DFT results

tetragonal Zn₃S₂Se (space group P-4m2, No. 115) by r2SCAN+D3(BJ) => computed widest gap near the Fermi level 2.270 eV, computed gap between filled and empty levels 2.270 eV
triclinic Rh₂BaSi₉ (space group P-1, No. 2), neutral H interstitial defect, calculated in a cell of 48 atoms by HSE06 => computed widest gap near the Fermi level 0.245 eV, computed gap between filled and empty levels 0.000 eV
Ruddlesden–Popper Ti₂Sr₃O₇ (space group I4/mmm, No. 139), Hf atom occupying a Sr lattice site (9-fold site), dopant: Hf, 16.7% by HSE06 (remark: doubtful: the moment doesn't fit the electron count, so bands are partly filled on this k-mesh) => computed widest gap near the Fermi level 3.679 eV, computed gap between filled and empty levels 0.000 eV, net spin moment of the cell 1 μB, largest spin moment on one atom 0.366 μB [experiment: undoped Ti2Sr3O7 (I4/mmm): band gap 3.44 eV (powder, 295 K, diffuse reflectance)]
parahibbingite (H₃Fe₂O₃Cl), Cu atom occupying a Fe lattice site (4-fold site), 1 out of 8 by HSE06 (remark: doubtful) => computed widest gap near the Fermi level 2.116 eV
MgCd6S3Te4 (space group R3m), neutral Te vacancy (site 3 of 4), 42-atom cell by HISS => computed widest gap near the Fermi level 1.025 eV, computed gap between filled and empty levels 1.025 eV
Li2CaPbCl6 (space group R3), Na substituting for Li (site 2 of 2), 1 in 8 by r2SCAN => computed widest gap near the Fermi level 4.567 eV, computed gap between filled and empty levels 4.567 eV
SrV3O7 (space group Pmmn), Ta substituting for V (9-fold site), 1 in 12 by HSE06 => computed widest gap near the Fermi level 2.600 eV, computed gap between filled and empty levels 0.957 eV, net spin moment of the cell 12 μB, largest spin moment on one atom 0.844 μB
monoclinic barium bismuthate (space group C2/m, No. 12), W atom occupying a Bi lattice site (site 2 of 2), 1 out of 6 by r2SCAN+D3(BJ) => computed widest gap near the Fermi level 0.376 eV
tetragonal AlGa₂In₂Sb₅ (space group I-4m2, No. 119) by HSE06 => computed widest gap near the Fermi level 0.684 eV, computed gap between filled and empty levels 0.684 eV
Y2Sc5InN8 (space group C2/m) by DD-RSH-CAM => computed widest gap near the Fermi level 1.530 eV, computed gap between filled and empty levels 1.530 eV
rhombohedral Ge₂SeTe (space group R3m, No. 160), As atom occupying a Te lattice site, 1 out of 7 by HSE06 => computed widest gap near the Fermi level 0.532 eV, computed gap between filled and empty levels 0.000 eV
rhombohedral BiBa₂SbO₆, P atom occupying a Bi lattice site, 1 out of 4 by TM => computed widest gap near the Fermi level 1.468 eV, computed gap between filled and empty levels 1.468 eV
21R-silicon carbide, Sn atom occupying a Si lattice site (site 1 of 7), dopant: Sn, 3.57% by GW (G0W0@r2SCAN) => computed widest gap near the Fermi level 2.501 eV, computed gap between filled and empty levels 2.501 eV [experiment: undoped SiC (21R, R3m): band gap 2.86 eV (exciton energy gap, at 4.2 or 6 K)]
Nb2GeO6 (space group Cc), Bi substituting for Nb (site 1 of 2), 25% Bi by r2SCAN (remark: doubtful) => computed widest gap near the Fermi level 0.708 eV
monoclinic AsS₂ (space group P2₁, No. 4), Te atom occupying a S lattice site (site 6 of 8), dopant: Te, 6.25% by LC-ωPBE => computed widest gap near the Fermi level 6.495 eV, computed gap between filled and empty levels 6.495 eV
orthorhombic In₄Se₃S (space group Pmm2, No. 25), neutral S-on-Se antisite (site 3 of 3), calculated in a cell of 32 atoms by HSE06+D3(BJ) => computed widest gap near the Fermi level 1.281 eV, computed gap between filled and empty levels 1.281 eV
orthorhombic Zr₂I₅Cl (space group Amm2, No. 38), Te atom occupying an I lattice site (site 2 of 3), dopant: Te, 5% by v2-sregTM => computed widest gap near the Fermi level 0.229 eV, computed gap between filled and empty levels 0.000 eV
orthorhombic copper zinc silicon sulfide, C atom occupying a Si lattice site, 1 out of 4 by DSH => computed widest gap near the Fermi level 2.918 eV, computed gap between filled and empty levels 2.918 eV [experiment: undoped Cu2ZnSiS4 (orthorhombic, wurtzite-derived, Pmn21): band gap 3.25 eV]
Cs4In2S5 (space group P-1), Tl substituting for Cs (4-fold site), 1 in 16 by LC-ωPBE+SOC (remark: doubtful: the k-points may have missed a band edge, or a crossing of bands) => computed widest gap near the Fermi level 8.146 eV, computed gap between filled and empty levels 8.146 eV
stannite ZnCu₂SiTe₄, Co atom occupying a Si lattice site, 1 out of 4 by HSE06 (remark: doubtful: the moment doesn't fit the electron count, so bands are partly filled on this k-mesh) => computed widest gap near the Fermi level 0.620 eV, computed gap between filled and empty levels 0.000 eV, net spin moment of the cell 2.5 μB, largest spin moment on one atom 2.358 μB [experiment: undoped ZnCu2SiTe4 (stannite, I-42m): band gap 1.47 eV (300 K, direct)]
orthorhombic Ni₂CoRb₂S₄ (space group Fmmm, No. 69), neutral S self-interstitial, calculated in a cell of 36 atoms by HISS => computed widest gap near the Fermi level 2.856 eV, computed gap between filled and empty levels 2.856 eV, net spin moment of the cell 4 μB, largest spin moment on one atom 1.064 μB
monoclinic NbSr₂N₃ (space group C2/c, No. 15), Ta atom occupying a Nb lattice site, 1 out of 4 by HSE06 => computed widest gap near the Fermi level 3.442 eV, computed gap between filled and empty levels 3.442 eV
orthorhombic VMgO₃ (space group Cmcm, No. 63), Mo atom occupying a Mg lattice site, dopant: Mo, 16.7% by HSE06 (remark: doubtful) => computed widest gap near the Fermi level 1.187 eV
monoclinic mercuric oxide (space group C2/c, No. 15), neutral O vacancy, calculated in a cell of 36 atoms by LDA => computed widest gap near the Fermi level 1.410 eV, computed gap between filled and empty levels 1.410 eV [experiment: undoped HgO (montroydite, Pnma): band gap 1.9 eV]